compound  space group  case  theory  mean atomic volume [Å³ per atom]  experimental value
Ti2PbSrO6  I-42m  +3% [001] uniaxial strain  SevenNet-l3i5+D3(BJ) (machine-learned potential)  12.3  -
Ni6FeMn  P4/mmm  ε_biax = -1.2% in the (001) plane  GGA-PBE  11.1  -
Hg3Pb3S2Se4  P4mm  -  PET-MAD-S 1.6 (machine-learned potential)  26.1  -
FeRhO3  Pnma  -  PBE+U  10.3  -
TaVN2  P4/mmm  -  GGA-PBE  9.8  -
TiZrCa2O6  P4/mmm  -  GGA-PBEsol  12.6  -
TiSiO4  Cmmm  +1% biaxial strain in the (001) plane  GGA-PBE  9.5  -
CaTiO3  Amm2  -  SCAN  11.6  CaTiO3 (Pnma): volume 11.17 Å³/atom (diffraction)
WSTe  P63mc  -  DFT-LDA  20.0  -
TiZrO4  P21/m  -  MACE-MPA-0+D3(BJ) (machine-learned potential)  11.0  -
bcc Fe  Im-3m  -  revPBE  11.6  volume 11.76 Å³/atom (298 K, diffraction)
Cd2SrAs2  P-3m1  -  MACE-MPA-0 (machine-learned potential)  26.5  -